* TaSiGe2 (P-4m2): PBEsol volume 23 A^3/atom
* NaNO2 (Imm2), -1.2% biaxial strain in the (100) plane: LDA volume 12 A^3/atom [expt.: unstrained NaNO2 (Imm2): volume = 13.83 Å³/atom (diffraction)]
* WReS2Se2 (Pm): LDA volume 18 A^3/atom
* Cd2SeTe (P-6m2): PBEsol volume 25 A^3/atom
* 2H-SiC (P63mc), +2.4% biaxial strain in the (10-10) plane: GFN1-xTB (tight binding) volume 12 A^3/atom [expt.: unstrained SiC (P63mc): volume = 10.34 Å³/atom (diffraction)]
* BaPb2As2O8 (P1), +2% biaxial strain in the (010) plane: PBEsol volume 16 A^3/atom
* Cd2BeS2Se (P3m1): PBE volume 23 A^3/atom
* AuMnSi (F-43m): SevenNet-l3i5 (machine-learned potential) volume 19 A^3/atom